Compound; Space group; Case; Functional; Remark; Result; lab value
C₁₄H₁₄N₄O₆; P-1; -; PBEsol+D3(BJ); -; calculated smallest direct gap 1.880 eV; -
Ga2 S1 Te1; P-3m1; +0.8% axial strain in the [1-100] direction; HSE06+D3; -; "calculated smallest direct gap 0.683 eV; energy relative to the unstrained cell 0.337 meV/atom; uniaxial stress, positive in tension 0.660 GPa"; -
Al3 In1 P4; Amm2; -1% (100) biaxial strain; DFT-HSE06; -; calculated smallest direct gap 2.252 eV; -
ZrTiS4; P2/m; +3% biaxial strain in the (100) plane, other dimensions held; rev-vdW-DF2; -; calculated smallest direct gap 0.426 eV; -
Ga5 In2 P7; R3m; -; DFT-r2SCAN; -; calculated smallest direct gap 1.271 eV; -
C2 N2 S3; Pnma; -; DD-RSH-CAM; -; calculated smallest direct gap 5.135 eV; -
Al2 Te3; I4₁md; -; r2SCANh; -; calculated smallest direct gap 2.756 eV; Al2 Te3 (hexagonal, P63mc): band gap = 2.3 eV
O3 Si1 Zn1; Ibam; -2% axial strain in the [001] direction; DD-r2SCANH; -; calculated smallest direct gap 8.030 eV; -
TiSn3S4Se4; Pm; +3% uniaxial strain along [010], other dimensions held; DFT-HSE06; -; calculated smallest direct gap 0.890 eV; -
Mg1 O1; R3m; using the ZnO cell parameters; DFT-HSE06; -; calculated smallest direct gap 5.281 eV; unstrained Mg1 O1 (Fm-3m): band gap = 7.7 eV (approximate)
Cd1 Se1 Te4 Zn4; Cm; under +3.6% shear between [0001] and [1-100]; optB88-vdW; -; calculated smallest direct gap 0.274 eV; -
Cd4 Mg3 S6 Se1; R3m; -; DFT-HSE06; -; calculated smallest direct gap 2.610 eV; -
Ba4 Ge4 Mg1 Sr3; Pm; -; DFT-HSE06; -; calculated smallest direct gap 0.501 eV; -
rock salt KBr; Fm-3m; +3% axial strain in the [111] direction; DFT-PBEsol; -; calculated smallest direct gap 4.266 eV; unstrained KBr (rock-salt, Fm-3m): band gap = 7.5 eV (approximate)
Al2TeSe4; C2/m; -; DD-RSH-CAM; -; calculated smallest direct gap 2.543 eV; -
Mo1 O3; Cmcm; +1% axial strain in the [010] direction; DFT-HSE06; -; calculated smallest direct gap 1.924 eV; Mo1 O3 (orthorhombic alpha-Mo1 O3, Pnma): smallest direct gap = 3.2 eV (nanostructure, diffuse reflectance spectroscopy)
C7H5NO5; P-1; -; DD-r2SCANH; -; calculated smallest direct gap 5.166 eV; -
Bi1 C3 Lu1 N6; R3; -2% (0001) biaxial strain; DFT-HSE06; -; "calculated smallest direct gap 3.971 eV; energy relative to the unstrained cell 3.998 meV/atom; mean in-plane stress, positive in tension -1.748 GPa"; -
C4H6N4O3S2; P-1; -1.5% biaxial strain in the (100) plane; HSE06+D3(BJ); -; calculated smallest direct gap 4.508 eV; -
HfCl4; P2/c; +2% biaxial strain in the (001) plane; DFT (LDA); -; calculated smallest direct gap 3.753 eV; -
C40 MoSi₂; -; -1.5% axial strain in the [0001] direction; DFT-PBEsol; doubtful: the gap is so narrow that the bands may be crossed or inverted; calculated smallest direct gap 0.471 eV; -
Pb3 Se1 Te2; C2/c; -; M06-SX; -; calculated smallest direct gap 1.134 eV; -
O3 W1; P-42₁m; -0.8% axial strain in the [001] direction; DFT-HSE06; -; calculated smallest direct gap 2.584 eV; unstrained O3 W1 (P21/c): smallest direct gap = 3.5 eV (direct optical gap, photoelectrochemical)
Ba1 H4 O4 P2; Ccce; -1% axial strain in the [001] direction; GW (G0W0 from PBEsol); -; calculated smallest direct gap 7.733 eV; -
Ag2 Ba2 O2 S2 Zn1; I4/mmm; -; DFT-r2SCAN; -; calculated smallest direct gap 1.290 eV; -
Mg3 S4 Se2 Zn3; P3m1; -1% axial strain in the [1-100] direction; DFT (LDA); -; calculated smallest direct gap 1.934 eV; -
Mg1 Na2 S4 Sn1; I-42m; -; DFT (LDA); -; calculated smallest direct gap 2.318 eV; -
Cd1 Ge1 O5 Sn1; C2/c; -; LAK; -; calculated smallest direct gap 2.506 eV; -
C₃₄H₄₂N₆NiS₄; P-1; -; r2SCAN+rVV10; doubtful: the cell isn't fully relaxed; calculated smallest direct gap 0.642 eV; -
Ca1 O7 S2; P-1; -; DFT-HSE06; -; calculated smallest direct gap 7.652 eV; -
rhombohedral perovskite LaGaO₃; -; -; DFT-PBEsol; -; calculated smallest direct gap 3.829 eV; LaGaO3 (orthorhombic perovskite, Pnma): band gap = 4.4 eV
CHN₅O₃; Cc; -; HSE06+D3; -; calculated smallest direct gap 4.885 eV; -